Computed values

Formula  Space group  Case  Method  Remark  Result  observed
YAl₂B₅N₈  P3m1  -  HSE06+D3(BJ)  -  electronic density of states near the Fermi level (within about 0.4 eV) 0.084 states/eV per atom  -
W₂Ru₄IrPt  C2  C2 order  SG4  doubtful: it includes the strain energy of another functional's geometry  formation energy per atom -0.25 eV per atom  -
CdPd₂Ag  Fm3̄m  -  r²SCAN  -  formation energy per atom -0.30 eV per atom  -
RuAl2  I4/mmm  +0.5% uniaxial strain along [001]  r²SCAN  -  calculated bandgap 0.00 eV  unstrained RuAl2 (Fddd): band gap = 0.3 eV (polycrystal, 95% dense, Arrhenius fit of resistivity above 500 K)
CrPt6Mn  P4/mmm  -  SevenNet-l3i5 (machine-learned potential)  -  atomic volume 15.2 Å^3/atom  -
BaCaAg₂As₂  P3̄m1  +0.75% uniaxial strain along [11-20]  HSE  -  atomic volume 25.1 Å^3/atom  -
Sc₃As₂Te  P6₃/mmc  -  WC  doubtful: it includes the strain energy of another functional's geometry  formation energy per atom -1.46 eV per atom  -
W₃Hf₂Ta₃C₈  P2/m  -  MACE-MPA-0 (machine-learned potential)  -  G_VRH 188.9 GPa; Young's modulus (Voigt–Reuss–Hill average) 482.7 GPa; Voigt-Reuss-Hill Poisson ratio ν_VRH 0.278; longitudinal sound speed in the polycrystalline material 6.521 km/s; transverse sound velocity vt of the polycrystalline aggregate 3.616 km/s; θD^el 537.3 K  -
La5Ag4Sn  P4/mmm  -  vdW-DF3-opt2  -  electronic density of states near the Fermi level (within about 0.2 eV) 1.074 states/eV per atom  -
AlAsSSe₃  P1  +0.8% uniaxial strain along [010]  OFR2  -  calculated lowest direct band-gap energy E_dir 1.129 eV  -
Sn₃As₂Se₆  P3̄  -  HSE  -  calculated bandgap 0.34 eV  -
Fe₈GaP₄  I4/m  -  HSE  -  magnetization M 1.52 Bohr magnetons per atom  -
Ba₂HgP₂  Cmc2₁  -  r²SCAN  -  formation energy per atom -0.99 eV per atom  -
Ba₃SSe₂  Immm  -  vdW-DF-C09  -  hole effective mass mh* harmonically averaged over directions 0.478 m_0  -
LaIrPd  Imma  +1.5% biaxial strain in the (001) plane  PBEsol+DMFT  -  highest long-lived on-site d-electron moment in the paramagnetic (PM) phase 0.023 Bohr magnetons; largest instantaneous d-shell magnetic moment 0.784 Bohr magnetons; effective mass enhancement 1.010  -
silicon carbide  P4̄m2  -  r²SCAN  -  formation energy per atom 0.56 eV per atom  SiC (cubic, beta, F-43m): formation enthalpy = -65.3 kJ/mol (298.15 K)